Computed values

[rev-vdW-DF2] tetragonal silver tetrafluoroaurate (space group P4/mbm): V/N = 15.1 Å³/atom [observed: AgAuF4 (I4/mcm): volume = 15.12 Å³/atom (diffraction)]